Simulation summary

1. Ag4InSn (space group R3, No. 146), pressure: 8 GPa: BLYP average volume per atom 19.7 Å^3/atom
2. MoO12Re2Te (space group P4mm, No. 99): GGA-PBEsol (remark: doubtful) electronic density of states near the Fermi level (within about 0.4 eV) 0.127 states/eV per atom
3. Cu3F3O4P (space group R3, No. 146): GGA-PBE average volume per atom 15.1 Å^3/atom
4. HfO4Si (space group R-3m, No. 166): SevenNet-l3i5 (machine-learned potential) average volume per atom 9.3 Å^3/atom; vs observed: HfO4Si (I41/amd): volume 10.73 Å³/atom (diffraction)
5. TiGeSi (space group F222), +1.5% uniaxial strain along [100]: GGA-PBEsol average volume per atom 14.8 Å^3/atom
6. Al5Ta3 (space group Pmmm, No. 47), ε_biax = -1.2% in the (010) plane: LAK calculated energy band gap 0.00 eV
7. O3W (space group P4/nmm, No. 129), ε_biax = +0.8% in the (001) plane: DFT-LDA lattice parameter a 5.348 angstrom, lattice parameter c 3.854 angstrom, density 6.985 g cm⁻³, avg. NN distance rNN 1.839 angstrom, shortest bond length from W to its first coordination sphere 1.777 angstrom, longest W–neighbour distance in the first coordination sphere 2.078 angstrom; vs observed: unstrained O3W (P21/c): density 7.16 g/cm³ (crystalline, approximate); unstrained O3W (tetragonal, P4/nmm): a = 5.25, c = 3.915 Å (above 700 °C)
8. SiAsCl (space group Ima2), at 1 GPa: PBE+D3(BJ) electron effective mass 0.51 m0
9. IrLi2O6Os (space group R-3, No. 148): SevenNet-0 (machine-learned potential) lowest zone-centre optic mode frequency (negative when imaginary) 97.76 1/cm
10. CdMg2O6Zn3 (space group Cm, No. 8): rSCAN (remark: doubtful) reciprocal of the direction-averaged inverse hole effective mass 0.930 m0
11. Hf2O8TiZr (space group Cmmm, No. 65), +2.4% (010) biaxial strain, out-of-plane dimension fixed: HSEsol calculated energy band gap 4.04 eV
12. SiO2 (space group P6222), +1.5% uniaxial strain along [1-100], other dimensions held: HSE calculated smallest direct gap 7.664 eV; vs observed: unstrained SiO2 (P42/mnm): optical gap 8.75 eV (single crystal, 290 K, optical absorption threshold)